DFT results

Q: What does DFT (PBEsol) give for iron(II,III) oxide (#227) (P = 5 GPa)?
A: The density of states within about 0.4 eV of the Fermi level is 0.843 states/eV per atom, the spin polarisation near the Fermi level is -93.05 % and the largest spin moment on one atom is 3.114 μB.
As measured, Fe3O4 (Fd-3m) at ambient pressure has an ordered moment of 3.6 μB (single crystal, for Fe, 298 K, B (octahedral) site, possibly 1.2% Ti, room temperature uncertain).

Q: What does HISS give for BaSrMg4 (Imm2)?
A: The calculated band gap is 0.00 eV.

Q: What does DFT (r2SCAN) give for Rh₂FeSb (#139)?
A: The formation energy is -0.26 eV per atom.

Q: What does PET-MAD-S 1.6 (machine-learned potential) give for K2Sb2STe2Se (P1)?
A: The formation energy is -0.72 eV per atom.

Task: estimate the MACE-MPA-0 (machine-learned potential) result for ordered MgCuAs₀.₂₅P₀.₇₅ (#107).
Answer: volume 15.6 Å³ per atom

Q: What does DFT (PBEsol) give for KSnSeS₂ (#1)?
A: The calculated band gap is 1.18 eV.

Task: estimate the MACE-MPA-0 (machine-learned potential) result for ordered CaSe₀.₅S₀.₅ (#166).
Answer: volume 25.0 Å³ per atom

Q: What does MACE-MPA-0 (machine-learned potential) give for RuZn₂ (#123)?
A: The bulk modulus is 110 GPa.

Q: What does DFT (PBEsol) give for ordered Hf₁.₅Zr₀.₅Sn (#115) (biaxial ε∥ = -1%, (001) plane)?
A: The density of states within about 0.2 eV of the Fermi level is 0.652 states/eV per atom, the energy relative to the unstrained cell is 2.304 meV/atom and the mean in-plane stress, positive in tension is -1.570 GPa.

Q: What does hybrid DFT (HSE06) give for RbPbI3 (I4/mcm) (remark: without LO-TO splitting)?
A: The highest zone-center phonon is 113 cm⁻¹.

Q: What does HISS give for Hf₂ZrVN₄ (#99) (remark: not the ground state)?
A: The magnetic moment is 0.31 μB per atom.

Task: estimate the PET-OMat-S (machine-learned potential) result for ordered YZn₂Al₀.₅Ga₁.₅ (#21).
Answer: lowest optical phonon at the zone centre (negative if imaginary) 47.50 cm⁻¹

Q: What does PET-OMAD-S (machine-learned potential) give for Al4P2AsSb (R3m) (+3% biaxial strain in the (0001) plane)?
A: The volume is 24.0 Å³ per atom.

Task: estimate the AM05 result for NaAuSrSe₂ (#13).
Answer: hole mass (harmonic mean over directions) 0.639 m_e

Task: estimate the DFT (r2SCAN) result for MoRuRhSi (#139).
Answer: calculated band gap 0.00 eV

Task: estimate the EAM (force field) result for Pd₂AgAu (#10) (remark: without LO-TO splitting).
Answer: highest zone-center phonon 197 cm⁻¹

Q: What does DFT (r2SCAN) give for B₄PAsSb₂ (#160) (remark: without LO-TO splitting)?
A: The highest zone-center phonon is 759 cm⁻¹.

Task: estimate the PET-OMat-S (machine-learned potential) result for ferroelectric lithium niobate.
Answer: volume 11.1 Å³ per atom
In experiments on it, the volume is 10.61 Å³/atom (293 K, diffraction).

Task: estimate the PBEsol+SOC result for V₂Ni₃ (#139) (in the unit cell of V₂Pd₃).
Answer: density of states within about 0.2 eV of the Fermi level 1.327 states/eV per atom

Q: What does hybrid DFT (HSE06) give for Hf2ZrGeO8 (I-42m)?
A: The volume is 10.8 Å³ per atom.

Q: What does DFT (r2SCAN) give for VMo₃Cu₄Al₄ (#107)?
A: The lowest optical phonon at the zone centre (negative if imaginary) is 18.33 cm⁻¹.

Q: What does r²SCAN+D3(BJ) give for La₆MoO₁₂ (#148)?
A: The mean electronic relative permittivity is 4.581, the long-wavelength refractive index (mean over directions) is 2.140 and the birefringence (extraordinary less ordinary index) is -0.070.

Task: estimate the hybrid DFT (HSE06) result for BaIr2Cu (R3m) (-3.6% biaxial strain in the (0001) plane).
Answer: volume 21.4 Å³ per atom

Q: What does DFT (PBEsol) give for V2WTa2 (R-3m) (on the lattice of V2WMo2)?
A: The phonon-limited resistivity at 300 K is 14.3 μΩ cm.

Q: What does DFT (PBEsol) give for Ba3SrAu2O4I2 (Cm)?
A: The transverse speed of sound in a polycrystal is 1.527 km/s, the elastic Debye temperature is 170.8 K and the hole mass (harmonic mean over directions) is 5.000 m_e.

Q: What does DFT (PBEsol) give for YPd (#63) (under uniaxial strain of -2.4% in the [010] direction) (remark: without LO-TO splitting)?
A: The highest zone-center phonon is 184 cm⁻¹.

Q: What does DFT (r2SCAN) give for Cu2HgSnSe2STe (Cm)?
A: The volume is 25.1 Å³ per atom.

Q: What does GLLB-SC give for K2NiF4-type dicalcium silicate?
A: The calculated band gap is 8.08 eV.

Task: estimate the DFT (r2SCAN) result for Y₂AsTe (#166).
Answer: volume 27.0 Å³ per atom

Q: What does G0W0+BSE give for palmierite-type Ba₃Nb₂O₈?
A: The binding energy of the lowest direct exciton is 1.133 eV, the energy of the lowest bright exciton is 5.554 eV and the refractive index at 589 nm with excitons is 1.956.

Q: What does vdW-DF3-opt2 give for CuMo5 (Cmmm)?
A: The volume is 15.1 Å³ per atom.

Q: What does r²SCAN+SOC give for Rb2SICl3Br2 (Fmm2) (on the lattice of Cs2SICl3Br2)?
A: The calculated band gap is 1.48 eV.